DFT results

O₄SiZr (space group Cmmm) by DFT (PBE) (remark: without LO-TO splitting) → top zone-centre optical mode 813 cm⁻¹ [experiment: O4SiZr (zircon, tetragonal, I41/amd): highest zone-centre phonon = 1008 cm⁻¹ (Raman spectroscopy)]
N₂Rb (space group I4/mmm) by DFT-LDA → N(E) within ~0.2 eV of EF 0.567 states/eV per atom, mean carrier speed at the Fermi energy 3.798 10⁵ m/s
LiPd₂Sn (space group Fm3̄m) by DFT (PBEsol) → atomic volume 15.3 Å³ per atom [experiment: volume = 15.36 Å³/atom (diffraction)]
CsVMo2O8 (space group P-3m1), at 4 GPa by PW91 → max. atomic spin moment ms 1.536 Bohr magnetons
cubic PdSe₂, under biaxial strain of +1.6% in the (111) plane by r2SCAN+rVV10 → calculated band gap 0.00 eV [experiment: unstrained PdSe2 (Pbca): band gap = 0.4 eV (thermal gap)]
C₃HfNb₄ (space group P6₃/mmc) by PET-OMat-S (machine-learned potential) → G_VRH 70.20 GPa, polycrystalline Young's modulus (Hill) 188.3 GPa, stiffness matrix element C11 333.9 GPa, stiffness matrix element C12 161.1 GPa, stiffness matrix element C13 115.2 GPa, stiffness matrix element C33 330.9 GPa
Bi₂CdGe (space group P4̄m2) by DFT-LDA → a 4.357 Å, c 5.581 Å, D_calc 9.450 g cm⁻³, average nearest-neighbor distance 2.965 Å
AlAs₃Ga₂ (space group P3m1) by PBE+D3(BJ) → atomic volume 22.9 Å³ per atom
CoPtBr4, sheet by optB86b-vdW → magnetic moment 0.51 Bohr magnetons per atom
WMoS4 (space group P-6m2), at 1.5 GPa by GFN1-xTB (tight binding) → atomic volume 16.9 Å³ per atom
ZrTiSi2 (space group Pmmm), at 4 GPa by DFT (r2SCAN) (remark: doubtful: the k-mesh, or the interpolation on it, may be too coarse) → N(E) within ~0.2 eV of EF 0.441 states/eV per atom, mean carrier speed at the Fermi energy 5.394 10⁵ m/s
C₄Hf₃Nb₃ (space group P3m1), at a pressure of 16 GPa by vdW-DF-cx → N(E) within ~0.2 eV of EF 0.526 states/eV per atom
As₃Ga₄P₅Sb₄ (space group Cm) by DFT (PBE) → D_calc 4.674 g cm⁻³, average nearest-neighbor distance 2.489 Å, a 16.45 Å, lattice parameter b 8.001 Å, c 6.622 Å, β (conventional cell) 111.0 deg
KO (space group P6̄2m) by DFT (PBE) → wavenumber of the lowest-lying optical phonon at the Brillouin zone centre (negative if imaginary) 98.59 cm⁻¹, relative permittivity εr (electronic contribution, averaged over directions) 2.543, long-wavelength refractive index n∞ averaged over polarisation directions 1.595, birefringence (ne − no) 0.068
cubic diamond (C) by PBE+D3(BJ) → atomic volume 5.6 Å³ per atom [experiment: volume = 5.67 Å³/atom (313 K, diffraction)]
2H-WSe2 (space group P63/mmc), -1.2% biaxial strain in the (0001) plane by PBE0@PBE → calculated smallest direct gap 3.029 eV [experiment: unstrained WSe2 (P63/mmc): smallest direct gap = 1.69 eV (0 K, reflectance of the A exciton)]